MnSnO3 (R3c) (-1.5% biaxial strain in the (0001) plane) was studied in DFT-PBEsol (remark: doubtful), where its density of states within about 0.2 eV of the Fermi level equals 0.098 states/eV per atom.

Within DFT-PBE, monoclinic Sn3SSeTe (C2) (ordered, space group C2, 57% unlike pairs) is found to have a volume of 28.8 Å³/atom.

Within DFT-PBE, rhombohedral AlBNP (R3m) is found to have a theoretical band gap of 0.77 eV.

monoclinic NbVO5 (Cm) ((001) in-plane biaxial strain of +0.8%) was studied in rSCAN (remark: doubtful), where its electron effective mass equals 1.28 m_e.

cubic LiPbBi (F-43m) was studied in DFT-PBEsol, where its volume equals 32.8 Å³/atom.

Within GLLB-SC, rhombohedral Li2GeTeO6 (R3) (-1.5% (11-20) biaxial strain, out-of-plane dimension fixed) is found to have a theoretical band gap of 3.75 eV. When unstrained Li2GeTeO6 (R3) is measured, the band gap is 4.65 eV (powder, diffuse reflectance).

Within DFT-PBEsol, Cs2SnGeBr3Cl3 (Pmmm) (-3% biaxial strain in the (001) plane) (remark: doubtful) is found to have an energy relative to the unstrained cell of 14.02 meV/atom.

Within HSE06@PBE, an ultrathin sheet of ZnTeO4 (fixed ZnWO4 cell) is found to have a theoretical smallest direct gap of 4.004 eV.

B2 AuZn (shear strain of +1.5% between the [001] and [110] directions) was studied in PBE+D4, where its density of states within about 0.2 eV of the Fermi level equals 0.235 states/eV per atom, its mean Fermi velocity equals 15.13 10⁵ m/s, its energy relative to the unstrained cell equals 0.775 meV/atom and its shear stress equals 1.016 GPa.

Within DFT-PBE, trigonal gallium oxide (P-3m1) is found to have an elastic constant C33 of 6.91 GPa and an elastic constant C44 of 8.14 GPa.

Within WC, an ultrathin sheet of WMo3SSe7 (biaxial in-plane strain ε = +1%) (remark: doubtful) is found to have an ionization potential of 5.52 eV.

Within DFT-r2SCAN, monoclinic Ta2Nb4C3 (C2/m) (ordered, space group C2/m, 50% unlike pairs) is found to have a density of states within about 0.2 eV of the Fermi level of 0.240 states/eV per atom.

cubic spinel copper chromite ((111) in-plane biaxial strain of +0.75%) was studied in DFT-PBE, where its theoretical band gap equals 0.00 eV.

Within HSE06@PBE, orthorhombic zinc silicon nitride is found to have a theoretical band gap of 4.67 eV.

tetragonal ordered CdSe0.5Te0.5 (P-4m2) was studied in DFT-PBEsol, where its energy relative to the R-3m structure equals -106.6 meV/atom.

orthorhombic Ga4TeSeS2 (Fmm2) (uniaxial [001] strain of -1%) was studied in DFT (LDA), where its theoretical band gap equals 0.00 eV.

tetragonal KBiZr2O6 (P4/mmm) was studied in MACE-MPA-0 (machine-learned potential), where its lowest optical phonon at the zone centre (negative if imaginary) equals -174.3 cm⁻¹.

Within DFT-PBE, 3C-silicon carbide (F-43m) (uniaxial [110] strain of -0.75%) is found to have an electron effective mass of 0.29 m_e. As measured, unstrained SiC (cubic, F-43m) has an electron mass of 0.345 m_e (average mass at X valley).

Within DFT (LDA), 3C-aluminum nitride is found to have an energy relative to the wurtzite structure of 22.73 meV/atom.

Within DFT-PBE, tetragonal Y5Ni2Sb (I4/mcm) is found to have a magnetic moment of 0.00 μB/atom.

trigonal copper gallium sulfide (P3m1) ((0001) in-plane biaxial strain of -2%) was studied in DFT-PBEsol, where its density of states within about 0.2 eV of the Fermi level equals 0.102 states/eV per atom, its energy relative to the unstrained cell equals 7.495 meV/atom and its mean in-plane stress, positive in tension equals -3.183 GPa.

rhombohedral ordered CoGe0.25Si0.75 (R3) ((0001) in-plane biaxial strain of +1%) was studied in DFT-PBEsol, where its lattice constant a equals 6.334 Å, its lattice constant c equals 7.674 Å, its density equals 7.336 g/cm³, its mean distance to the nearest neighbour equals 2.318 Å, its shortest distance from Co to its first shell of neighbours equals 2.310 Å and its longest distance from Co to its first shell of neighbours equals 2.775 Å.

tetragonal cesium silver antimony iodide (P4/mmm) was studied in PET-OMAD-S (machine-learned potential) (remark: without LO-TO splitting), where its highest zone-center phonon equals 118 cm-1.

Within DFT (LDA), CsCl-type AlRh (fixed FeRh cell) (remark: doubtful) is found to have a density of states within about 0.2 eV of the Fermi level of 0.267 states/eV per atom and a mean Fermi velocity of 5.520 10⁵ m/s.

cubic CsPbBr3 (Pm-3m) (+1.5% shear strain between [110] and [001]) was studied in PBEsol+D3(BJ), where its electron effective mass equals 0.20 m_e.

Hf2SiGe (Pmmm) was studied in DFT (LDA), where its formation energy equals -0.54 eV/atom.

hexagonal ordered W0.75Mo0.25S2 (P-6m2) (uniaxial [1-100] strain of -0.5%) was studied in CHGNet 0.3.0+D3(BJ) (machine-learned potential), where its lowest optical phonon at the zone centre (negative if imaginary) equals 12.12 cm⁻¹.

Within DFT-PBEsol, cubic Ba4Se3O (Pm-3m) is found to have a Poisson's ratio (Hill average) of 0.255, a longitudinal speed of sound in a polycrystal of 3.884 km/s, a transverse speed of sound in a polycrystal of 2.227 km/s and an elastic Debye temperature of 230.4 K.

Within DFT-PBE, rhombohedral indium bismuthide (R-3m) (remark: doubtful) is found to have a mean Fermi velocity of 11.65 10⁵ m/s.

Li3PS4 (I-42m) (at 5 GPa) was studied in DFT-PBEsol, where its volume equals 17.1 Å³/atom.

Within SevenNet-0 (machine-learned potential), orthorhombic WMoO5 (Amm2) ((001) in-plane biaxial strain of +1.2%) is found to have an energy relative to the unstrained cell of 4.596 meV/atom and a mean in-plane stress, positive in tension of 4.261 GPa.

monoclinic Cr2HfTiN4 (P2/m) (shear strain of +2.4% between the [100] and [010] directions) was studied in DFT-PBE, where its magnetic moment equals 0.51 μB/atom.